Calculated properties

| Compound | Symmetry | Case | expt. | Theory | Result |
|---|---|---|---|---|---|
| α-quartz SiO2 | P3121 | -3% biaxial strain in the (0001) plane | unstrained SiO2 (α-quartz, P3121): a = 4.91, c = 5.371 Å (polycrystal, natural mineral in ore, XRD Rietveld refinement); unstrained SiO2 (β-quartz (low-temperature, trigonal), P3121): density 2.65 g/cm³ (298 K) | PBEsol | cell length a 4.799 Å; unit-cell parameter c 5.477 Å; ρ_calc 2.740 g/cm3; mean NN distance 1.619 Å; shortest O nearest-neighbour distance 1.619 Å; maximum first-shell bond length around oxygen 1.625 Å |
| Na6O2BrI | P4/mmm, No. 123 | - | - | SevenNet-0 (machine-learned potential) | bulk elastic modulus 36 GPa |
| Ni3TeO6 | R3, No. 146 | - | ordered moment 2.03 μB (for Ni, neutron powder diffraction) | SCAN | highest spin moment of any atom 1.680 μ_B |
| Mg2CdWTe6 | Imm2, No. 44 | - | - | r²SCAN | ΔHf -0.2 eV/atom |